Calculated properties

[GW (G0W0@PBE)] Zn2Ca2S3Se [No. 156]: calculated band gap = 2.6 eV
[rSCAN] TiNbAlC [P-6m2], +0.8% biaxial strain in the (0001) plane: calculated band gap = 0.0 eV
[SCAN] PdNi5Al6 [C2/m], +0.75% biaxial strain in the (010) plane: calculated band gap = 0.0 eV
[WC] MoLa2N2O2 [No. 187]: calculated band gap = 0.0 eV
[PBEsol] LiBO2 (lithium metaborate) [No. 14], -0.5% (001) biaxial strain: calculated band gap = 5.5 eV; vs measured: unstrained LiBO2 (P21/c): optical gap = 7.56 eV (vacuum-UV transmission cutoff)
[LAK] TlGeN2 [No. 194]: calculated band gap = 0.0 eV
[GFN1-xTB (tight binding)] MoWS2Se2 [No. 156], shear strain of +3.6% between the [11-20] and [0001] directions: calculated band gap = 0.9 eV; vs measured: MoWS2Se2 (alloy, P63/mmc): optical gap = 1.74 eV (nanostructure, UV-Vis absorbance)
[PBE] Al2Ti5C3 MAX phase, under uniaxial strain of +1% in the [1-100] direction: calculated band gap = 0.0 eV
[PBE] SnHfS2Se2, sheet, uniaxial ΔL/L0 = +1.5% along the in-plane direction orthogonal to a shortest lattice vector: calculated band gap = 0.0 eV
[PBE] AlMo6Si [No. 200]: calculated band gap = 0.0 eV
[PBE+D3(BJ)] HgCdCl2Br2 [No. 11], under uniaxial strain of +1.6% in the [010] direction, other dimensions fixed: calculated band gap = 2.1 eV
[optB88-vdW] Ni3Pt [No. 10]: calculated band gap = 0.0 eV
[HSE06] Re2AuNaO8 [No. 82]: calculated band gap = 2.6 eV
[PBE0] VBrCl [No. 8], 1.5 GPa: calculated band gap = 4.7 eV
[PBE0] PbTiO3 (lead titanate) [No. 140], 16 GPa: calculated band gap = 3.4 eV
[LDA] HfSSe [No. 156]: calculated band gap = 0.3 eV
[PBE] Sn3SiO8 [No. 148] (remark: doubtful: the k-points may have missed a band edge, or a crossing of bands): calculated band gap = 1.4 eV
[HSE06@PBE] 1T-hafnium disulfide [No. 164], shear strain of +0.75% between the [1-100] and [0001] directions: calculated band gap = 1.7 eV; vs measured: unstrained HfS2 (P-3m1): band gap = 1.96 eV (indirect)
[PW91] Hf2TiSnO8 [Immm], +1.5% uniaxial strain along [010]: calculated band gap = 1.9 eV
[HSE06] InSc4N5 [No. 87], +2% (001) biaxial strain: calculated band gap = 2.0 eV
[PW91] NbSiC2 [No. 115]: calculated band gap = 0.0 eV
[HSE06@PBE] Zn2Cd4SSe5 [No. 156]: calculated band gap = 1.5 eV
[HSE06@PBE] NaLiTa2O6 [Fm-3m]: calculated band gap = 4.1 eV
[LDA] α-chromia: calculated band gap = 1.4 eV; vs measured: band gap = 3.3 eV (mostly optical)